MgPb₂SSe₂ (112̄0) (P3m1), 10.2 Å thick
functional: sX-LDA
calculated bandgap energy: 1.64 eV

Gd2CuO4 (I4/mmm)
functional: HISS
calculated bandgap energy: 0.00 eV
measured: band gap = 1.41 eV (powder, diffuse reflectance)

ordered Zr₀.₅Ti₀.₅Se₁.₂₅S₀.₇₅ (Cm)
functional: HSE06+D3(BJ)
calculated bandgap energy: 0.72 eV

intermetallic Au₅Sn₄ (001) (I4/m), 8.1 Å thick
functional: OFR2
calculated bandgap energy: 0.00 eV

magnesium ruthenium cobalt silicide (MgRuCoSi) (F4̄3m), (110) surface plane, 12.3 Å thick
functional: HISS
calculated bandgap energy: 0.00 eV

silver telluride (Ag₃Te) (P6₃/mmc)
functional: HSE06 hybrid DFT
calculated bandgap energy: 0.00 eV

zirconium sulfide (ZrS₃) (P2₁/m), two-dimensional (2D) nanosheet, layer count 1
functional: HSE06@PBE
calculated bandgap energy: 2.18 eV
measured: bulk ZrS3 (ZrSe3 type, P21/m): optical gap = 2.08 eV (single crystal, indirect exciton gap, E perpendicular to b, optical absorption)

H₂MnOCl₂ (100) (Pnma), 13.3 Å thick
functional: DFT (PBEsol)
calculated bandgap energy: 1.61 eV

ordered Ag₂ZnSn₀.₅Si₀.₅O₄ (P1)
functional: HSE06 hybrid DFT
calculated bandgap energy: 1.69 eV

K₄InBr₂Cl₃ (C2/m)
functional: r2SCAN meta-GGA
calculated bandgap energy: 3.51 eV

barium strontium rhodium germanide (BaSrRhGe) (R3m), (112̄0) surface plane, 4.3 Å thick
functional: r2SCAN meta-GGA
calculated bandgap energy: 0.00 eV

CsRbAuCl (R3m), (11-20) surface, 9.6 Å film
functional: vdW-DF-cx
calculated bandgap energy: 2.81 eV

zirconium molybdenum oxide (ZrMoO₄) (Cmmm), (100) surface plane, 13.4 Å thick
functional: r2SCAN meta-GGA
calculated bandgap energy: 0.00 eV

ordered Cd₀.₈Hg₀.₂S₀.₈Te₀.₂ (010) (Cm), 6.3 Å thick
functional: r2SCAN meta-GGA
calculated bandgap energy: 1.87 eV

SrMgAg2In2 (P-3m1)
functional: r2SCAN meta-GGA
calculated bandgap energy: 0.00 eV

manganese palladium sulfide (MnPdS₂) (R3̄m), (101̄0) surface plane, 4.5 Å thick
functional: HISS
calculated bandgap energy: 0.00 eV